Experiment gives SiC (cubic, F-43m) a smallest direct gap of 6.0 eV (300 K). At the HSE06 level, 8H-SiC shows a calculated min. direct gap of 3.85 eV.
At the HSEsol level, Cu2BH3S4 (space group Cm) shows a calculated min. direct gap of 3.15 eV, a calculated density of 3.38 g/cm³ and a decomposition energy ΔEd (compound minus competing phases) of 27 meV atom⁻¹.
In the lab, WS2 (P63/mmc) shows a smallest direct gap of 1.97 eV (roughly, as the A exciton's energy, at an unstated temperature, by spectroscopic ellipsometry, on exfoliated multilayer flakes) and a density of 7.5 g/cm³ (C7). At the HSE06+D3 level, WS2 (space group P63/mmc) shows a calculated min. direct gap of 2.40 eV, a calculated density of 8.19 g/cm³ and a decomposition energy ΔEd (compound minus competing phases) of -911 meV atom⁻¹.
According to HSE06, K2BeF4 (space group Fd-3m) has a calculated min. direct gap of 8.42 eV.